Computed values

Within r2SCAN+rVV10, Na2MgBr4 (Pbam, No. 55) is found to have a formation enthalpy of -1.74 eV/atom.
Within r²SCAN, BaLa3MgAlO8 (Amm2, No. 38) is found to have a crystallographic density Dx of 6.39 g cm⁻³, an E_hull (compound itself excluded from the hull) of 35 meV atom⁻¹ and a cohesive energy of 6.40 eV/atom.
Within r²SCAN, Fe3Si (Fm-3m, No. 225) is found to have a G of 50 GPa and a Young's modulus (Y) of 137 GPa. In the lab, it shows a shear modulus of 88 GPa (experimental value quoted from Rausch and Kayser) and a Young's modulus of 200 GPa (polycrystal, 293 K, flexural resonance).
UGeTe4 (Cmc21, No. 36) was studied in r2SCAN+rVV10, where its exfoliation energy equals 26.3 meV/Å² and its exfoliation energy per unit area without the van der Waals term equals 10.43 meV/Å².